Computed values

Task: estimate the DFT-HSE06 result for Pb2TiSnO6 in No. 160.
Answer: mean atomic volume 13.0 Å³ per atom

Q: What does r²SCAN+rVV10 give for Cs4CrOsP4 in C2/m?
A: The mean atomic volume is 31.8 Å³ per atom.

Q: What does r²SCAN+rVV10 give for LiIn2AsSe2 in No. 119?
A: The mean atomic volume is 26.6 Å³ per atom.

Q: What does r²SCAN+rVV10 give for RbNiCrCl6 in R3?
A: The mean atomic volume is 23.4 Å³ per atom.

Q: What does DFT-PBE give for OsInGa2 in P42/mnm?
A: The mean atomic volume is 19.7 Å³ per atom.

Q: What does DFT-r2SCAN give for CsV3Bi4Se in No. 191?
A: The mean atomic volume is 29.8 Å³ per atom.

Q: What does DFT-r2SCAN give for GaSi8P in No. 160?
A: The mean atomic volume is 20.2 Å³ per atom.

Task: estimate the DFT-r2SCAN result for LiLuOF2 in No. 11.
Answer: mean atomic volume 11.6 Å³ per atom

Q: What does DFT-r2SCAN give for FeCoAs4 in No. 12 (no spin)?
A: The mean atomic volume is 15.2 Å³ per atom.

Q: What does DFT-PBE give for AgAuP2O6 in C2?
A: The mean atomic volume is 21.6 Å³ per atom.

Task: estimate the r²SCAN+U result for La2CoCrO6 in R-3.
Answer: mean atomic volume 11.4 Å³ per atom

Task: estimate the r²SCAN+rVV10 result for YAuTe2 in No. 31.
Answer: mean atomic volume 29.4 Å³ per atom

Q: What does r²SCAN+rVV10 give for orthorhombic indium monosulfide?
A: The mean atomic volume is 23.7 Å³ per atom.
Measurements on it find a volume of 23.29 Å³/atom (diffraction).

Q: What does DFT-r2SCAN give for Cs6I5 in No. 12?
A: The mean atomic volume is 64.2 Å³ per atom.

Task: estimate the DFT-HSE06 result for Cs2La3Bi3F20 in No. 42.
Answer: mean atomic volume 16.7 Å³ per atom

Task: estimate the DFT-r2SCAN result for YCu2 in No. 191.
Answer: mean atomic volume 18.2 Å³ per atom
Measurements on YCu2 (Imma) find a volume of 18.07 Å³/atom (diffraction).

Q: What does DFT-r2SCAN give for MgMnPt in No. 62?
A: The mean atomic volume is 16.1 Å³ per atom.

Q: What does r²SCANh give for NaZnAlN2 in No. 84?
A: The mean atomic volume is 14.0 Å³ per atom.

Task: estimate the DFT-r2SCAN result for CoRh2Se4 in Fd-3m.
Answer: mean atomic volume 19.6 Å³ per atom

Task: estimate the DFT-r2SCAN result for NaCrS2 in Fd-3m.
Answer: mean atomic volume 17.5 Å³ per atom
Experimentally, NaCrS2 (R-3m) has a volume of 17.67 Å³/atom (4 K, diffraction).

Task: estimate the r²SCAN+rVV10 result for NaPtSb in No. 194.
Answer: mean atomic volume 19.1 Å³ per atom

Q: What does DFT-PBE give for Zr5B4Cl in No. 164?
A: The mean atomic volume is 15.6 Å³ per atom.

Task: estimate the r²SCAN+U result for CoTiAs2O6 in P42/n.
Answer: mean atomic volume 17.3 Å³ per atom

Q: What does DFT-PBE give for CsNaO in No. 186?
A: The mean atomic volume is 25.8 Å³ per atom.